{"compound": "GaTe", "space_group": "P63mc", "method": "MACE-MPA-0 (machine-learned potential)", "remark": "doubtful: it includes the strain energy of another functional's geometry", "formation energy [eV/atom]": -0.39, "experiment": "GaTe (C2/m): formation enthalpy -0.40421 eV/atom (298 K, calorimetry)"}
{"compound": "Br1 Cs2 I5 Pb1", "space_group": "I4mm", "method": "r2SCAN", "formation energy [eV/atom]": -1.20}
{"compound": "Al2SnO5", "space_group": "P-1", "method": "SevenNet-l3i5 (machine-learned potential)", "formation energy [eV/atom]": -2.39}
{"compound": "ordered InSe0.75S0.25", "space_group": "P3m1", "method": "LDA", "remark": "doubtful: it includes the strain energy of another functional's geometry", "formation energy [eV/atom]": -0.52}
{"compound": "ordered Sn0.5Ge0.5", "space_group": "P6_3mc", "method": "PBEsol", "formation energy [eV/atom]": 0.04}
{"compound": "4H-SiC", "space_group": "P63mc", "method": "PBE", "formation energy [eV/atom]": -0.27, "experiment": "formation enthalpy -66.6 kJ/mol, or -0.345 eV/atom (4H)"}
{"compound": "ordered Hf0.75Ti0.25O2", "space_group": "C222", "method": "SevenNet-l3i5 (machine-learned potential)", "formation energy [eV/atom]": -3.42}
{"compound": "PdTe2 (palladium ditelluride)", "space_group": "P6_3/mmc", "method": "rev-vdW-DF2", "formation energy [eV/atom]": -0.16, "experiment": "PdTe2 (P-3m1): formation enthalpy -75.75 kJ/mol (298.15 K, solution calorimetry)"}
{"compound": "In3Al5P8", "space_group": "Cm", "method": "r2SCAN", "remark": "doubtful: it includes the strain energy of another functional's geometry", "formation energy [eV/atom]": -0.59}
{"compound": "B3 Ga1 N4", "space_group": "C2/m", "method": "PET-OMAD-S (machine-learned potential)", "remark": "doubtful: it includes the strain energy of another functional's geometry", "formation energy [eV/atom]": -0.75}
{"compound": "B2 Cr1 Mo1", "space_group": "I-4m2", "method": "MACE-MPA-0 (machine-learned potential)", "formation energy [eV/atom]": -0.48}
{"compound": "Au1 Co7 In4", "space_group": "P2/m", "method": "MACE-MPA-0 (machine-learned potential)", "formation energy [eV/atom]": 0.19}
{"compound": "ordered Hf0.75Ti0.25S1.25Se0.75", "space_group": "P3m1", "method": "rVV10", "formation energy [eV/atom]": -1.47}
{"compound": "Ba2 H8 Hg1 Sn1", "space_group": "P4mm", "method": "PBE+D3", "remark": "doubtful: it includes the strain energy of another functional's geometry", "formation energy [eV/atom]": -0.11}
{"compound": "Nb1 W1", "space_group": "R-3m", "method": "PBE", "remark": "doubtful: it includes the strain energy of another functional's geometry", "formation energy [eV/atom]": 0.42}
{"compound": "ordered TiSi0.75Ge0.25", "space_group": "Cmmm", "method": "LDA", "formation energy [eV/atom]": -0.60}
{"compound": "CoNi3Ge4", "space_group": "Pm", "method": "PBE", "formation energy [eV/atom]": -0.22}
{"compound": "ordered W0.5Mo0.5N", "space_group": "P3m1", "method": "RPBE", "remark": "doubtful: it includes the strain energy of another functional's geometry", "formation energy [eV/atom]": -0.15}
{"compound": "In2O3 (indium(III) oxide)", "space_group": "Fdd2", "method": "PBE", "remark": "doubtful: it includes the strain energy of another functional's geometry", "formation energy [eV/atom]": -1.35, "experiment": "In2O3 (C-M2O3 type, Ia-3): formation enthalpy -926 kJ/mol, or -1.92 eV/atom (298 K)"}
{"compound": "C5 Si4 Ta1", "space_group": "R3m", "method": "WC", "remark": "doubtful: it includes the strain energy of another functional's geometry", "formation energy [eV/atom]": -0.11}
{"compound": "KTaO3 (KTO)", "space_group": "Cmcm", "method": "r2SCAN+rVV10", "remark": "doubtful: it includes the strain energy of another functional's geometry", "formation energy [eV/atom]": -2.68, "experiment": "KTaO3 (perovskite, Pm-3m): formation enthalpy -1408 kJ/mol (powder, calorimetry)"}
{"compound": "C1 Hf3 N2", "space_group": "C2/m", "method": "r2SCAN", "formation energy [eV/atom]": -1.78}
{"compound": "Ca1 Hf2 O6 Sn1", "space_group": "Amm2", "method": "r2SCAN", "formation energy [eV/atom]": -3.09}
{"compound": "WS3 (tungsten trisulphide)", "space_group": "P4/ncc", "method": "r2SCAN", "remark": "doubtful: it includes the strain energy of another functional's geometry", "formation energy [eV/atom]": -0.38}
{"compound": "Co1 Ge2 Lu1 O7", "space_group": "Cmme", "method": "PBE+U", "formation energy [eV/atom]": -2.36}
{"compound": "MgZnSe2", "space_group": "P63mc", "method": "LDA", "formation energy [eV/atom]": -0.93}
{"compound": "Al8 Mo1 Ti3", "space_group": "Imm2", "method": "MACE-MPA-0 (machine-learned potential)", "formation energy [eV/atom]": -0.37}
{"compound": "B-tantala", "method": "LDA", "remark": "doubtful: it includes the strain energy of another functional's geometry", "formation energy [eV/atom]": -3.19, "experiment": "Ta2O5 (phase not stated): formation enthalpy -486 kcal/mol (298 K)"}
{"compound": "ordered Hf0.5Zr0.5WSi2", "space_group": "Pm", "method": "r2SCAN", "formation energy [eV/atom]": -0.38}
{"compound": "Mg3 O7 Zn4", "space_group": "R3m", "system": "R3m site ordering, fraction of unlike pairs = 29%", "method": "MACE-MPA-0 (machine-learned potential)", "formation energy [eV/atom]": -2.07}
{"compound": "Er3Co3Bi4", "space_group": "I-43d", "method": "PBE", "formation energy [eV/atom]": -0.32}
{"compound": "Al4 Co1 Ni1 Pt2", "space_group": "Pm", "method": "r2SCAN", "formation energy [eV/atom]": -0.79}